First-principles data

Q: What does r2SCAN+D4 give for As2TeSeS in #1?
A: The cell volume per atom is 28.7 Å³/atom.

Q: What does r2SCAN give for CsO3 in #14?
A: The ρ is 3.67 g/cm3, the energy relative to the most stable decomposition products is 50 meV/atom and the cohesive energy is 2.98 eV/atom.

Q: What does r2SCAN give for Co2B2O5 in #2?
A: The cell volume per atom is 9.6 Å³/atom.
Measurements on it find a volume of 9.73 Å³/atom (diffraction).

Q: What does r2SCAN give for NpUB4 in #191 (remark: the magnetic order is undecided)?
A: The maximum local magnetic moment is 2.45 Bohr magnetons, the magnetic polarization J is 0.23 T and the absolute value of the spin polarization at EF is 17 %.

Task: estimate the r2SCAN+rVV10 result for rhombohedral La2NiMnO6 in R-3.
Answer: net magnetic moment μ 0.50 μB per atom
When La2NiMnO6 (P21/c) is measured, the net moment is 0.495 μB/atom (roughly, at 5 K, from the saturation magnetisation, on a polycrystal).

Q: What does PBEsol+DMFT at 600 K with a fixed double counting give for hexagonal GaPtMn in #194 (double counting: fixed, kelvin: 600)?
A: The DMFT magnetic-ion character of the band-edge states (lesser of the two edge values, 0 if there is no gap or a broad band defines it) is 0.0 % and the DMFT lasting moment m averaged over the Mn sites is 3.7 Bohr magnetons.

Q: What does r2SCAN+U+rVV10 give for CoAgRb2Cl6 in #12?
A: The cell volume per atom is 25.9 Å³/atom.

Task: estimate the r2SCAN+U result for TiF3 in #65.
Answer: ρ 2.83 g/cm3 and energy relative to the most stable decomposition products 19 meV/atom
Measurements on TiF3 (hexagonal, R-3c) find a density of 2.98 g/cm³ (298 K).

Task: estimate the DD-r2SCANH result for SiB3 in #10.
Answer: DD-r2SCANH minimum direct gap minus fundamental gap 0.04 eV

Task: estimate the an optimally tuned hybrid with spin-orbit coupling result for TiSrLi2O4 in #121.
Answer: calculated energy gap 7.56 eV

Q: What does r2SCAN+U give for FeNiLa2O6 in #14?
A: The net magnetic moment μ is 0.60 μB per atom.

Q: What does PBE give for Os2W3Ta4 in #12?
A: The calculated energy gap is 0.00 eV.

Task: estimate the r2SCAN result for V2RbO4 in #139.
Answer: cell volume per atom 15.8 Å³/atom

Task: estimate the r2SCAN result for Rh3ZnAl2 in P-3m1.
Answer: G 112 GPa and Young's modulus of elasticity 284 GPa

Task: estimate the HSE06 result for YNaO2 in #15.
Answer: cell volume per atom 13.6 Å³/atom
Measurements on it find a volume of 13.62 Å³/atom (diffraction).

Q: What does r2SCAN give for AlYB4 in #55?
A: The formation energy from the elements is -0.54 eV/atom.